DFT results

formula; symmetry; functional; volume [Å³/atom]; observed
NbAgCs₂Se₄; Fddd, orthorhombic; r2SCAN+rVV10; 34.2; volume 34.89 Å³/atom (diffraction)
TlLi₂K₄P₃; Fmm2, orthorhombic; r2SCAN+rVV10; 27.3; -
GaCrO3; P21/m; r2SCAN+U; 11.1; -
FeCs₃Br₅; I4/mcm, tetragonal; r2SCAN+U; 40.2; -
BeRe₄Hf₉; P6₃/mmc, hexagonal; r2SCAN; 19.1; -
GaCuRb₂Br₆; I4/m, tetragonal; r2SCAN+rVV10; 27.9; -
VMnSiO₅; Cc, monoclinic; r2SCAN+U; 11.5; -
Rb2Mn2O3(TeO3)2; R3m; r2SCAN+U; 15.4; -